First-principles data

| Compound | Symmetry | Case | Theory | Remark | Result | experimental value |
|---|---|---|---|---|---|---|
| Ir13Ga12Si16 | #221 | - | r2SCAN | - | mass density 10.12 g/cc; decomposition energy (negative if stable) 9 meV atom⁻¹; atomization energy per atom 5.46 eV atom⁻¹; total density of states (TDOS) at E_F 0.27 per eV per atom | - |
| W2O3(PO4)2 | P21/c | - | r2SCAN+U | - | formation energy from the elements -2.27 eV atom⁻¹ | - |
| CaSiN2 | P212121 | - | an estimate of Ce³⁺'s light (PBEsol ΔSCF and a learned potential's force constants) | - | Ce(III) luminescence Stokes shift (est.) 0.27 eV; estimated bandwidth of each component of the Ce³⁺ emission doublet at room temperature 217 meV | - |
| N-Nb2O5 | - | - | r2SCAN | - | ε_∞ (r2SCAN) 4.88 | - |
| Tl2CdO2 | #166 | - | HSEsol | - | formation energy from the elements -0.71 eV atom⁻¹ | - |
| Mg5HfNb5BO21 | #9 | - | r2SCANh | - | total magnetic moment per atom 0.00 μ_B/atom | - |
| Tl2Hf7N6 | #164 | - | r2SCAN | - | total magnetic moment per atom 0.00 μ_B/atom | - |
| Ca2Nb3Ge4 | #92 | - | r2SCAN | the magnetic order is undecided | total magnetic moment per atom 0.07 μ_B/atom | - |
| CaSb2O6 | #193 | - | HSE06 | - | calculated lowest direct bandgap 5.05 eV | - |
| Nb3W2Si3C | P63/mcm | (11-20) surface | r2SCAN | - | specific surface energy 2.30 J/m^2 | - |
| Lu2IrAl3 | #194 | (21-30) face | r2SCAN | - | electron work function 3.55 eV | - |
| Ta4Nb4InSe3 | #99 | - | optB88-vdW | - | total magnetic moment per atom 0.00 μ_B/atom | - |
| LaRhO3 | #57 | - | HSE06 | - | mean atomic volume 12.3 Å^3/atom | LaRhO3 (Pnma): volume 12.43 Å³/atom (294 K, diffraction) |
| Mg2Ni3Ga | #166 | (01-12) face, without spin polarization | r2SCAN | - | specific surface energy 1.70 J/m^2 | - |
| Rh3Pt4As8P6 | #10 | - | r2SCAN | - | calculated energy gap 0.00 eV | - |
| SrCu16Be7SnSi7Te32 | P-42m | - | HSEsol | - | calculated energy gap 0.76 eV | - |